First-principles data

[LDA+U] Ba2FeNbO6 (P4/mmm, No. 123), biaxial ε∥ = -1.5%, (001) plane (remark: not the ground state; doubtful): volume = 12.9 Å³ per atom
[optB88-vdW] NbMoN2Br2 (P-6m2, No. 187), at the lattice parameters of NbMoN2I2: density of states within about 0.2 eV of the Fermi level = 0.894 states/eV per atom
[rev-vdW-DF2] BN (Fmm2), -1% uniaxial strain along [010]: volume = 8.9 Å³ per atom [experimental value: unstrained BN (F-43m): volume = 5.91 Å³/atom (diffraction)]
[SevenNet-l3i5 (machine-learned potential)] MgZn3O4 (Cm, No. 8): volume = 12.4 Å³ per atom
[WC] γ-TiCu (P4/nmm, No. 129), +1% (100) biaxial strain, out-of-plane dimension fixed: calculated band gap = 0.00 eV
[DFT-PBEsol] TiSiC2 (P3m1, No. 156) (remark: doubtful): mean electronic relative permittivity = 13.90
[PET-OMat-S (machine-learned potential)] Zr2SSe3 (P-3m1, No. 164), P-3m1-ordered, unlike-pair fraction 25% (remark: doubtful: it includes the strain energy of another functional's geometry): energy relative to the P3m1 order = -0.071 meV/atom
[PBE+D3(BJ)] YVSe2Te2 (P-6m2, No. 187) (remark: not the ground state): density = 6.045 g/cm³, mean distance to the nearest neighbour = 2.778 Å, lattice constant a = 3.860 Å, lattice constant c = 11.78 Å, mean distance from the Y site to its 6 nearest neighbours = 2.822 Å
[DFT (LDA)] ScSn3Ge4 (Pm-3m, No. 221) (remark: without LO-TO splitting): highest zone-center phonon frequency = 213 cm⁻¹
[DFT-PBE] spinel Co2SiO4, magnetic ordering: ferromagnetic: density of states within about 0.4 eV of the Fermi level = 0.595 states/eV per atom, spin polarisation near the Fermi level = -97.95 %, largest spin moment on one atom = 2.593 μB [experimental value: Co2SiO4 (Pnma): ordered moment = 3.87 μB (single crystal, for Co, 2.5 K, Co1 (4a) site, neutron diffraction)]
[revPBE] Zr2SnPtS8 (C2/c, No. 15): mean electron effective mass = 0.70 electron masses
[PBE+U] rhombohedral FeF3, biaxial ε∥ = -1.5%, (0001) plane: largest spin moment on one atom = 4.470 μB [experimental value: unstrained FeF3 (rhombohedral, R-3c): ordered moment = 4.45 μB (for Fe, neutron diffraction)]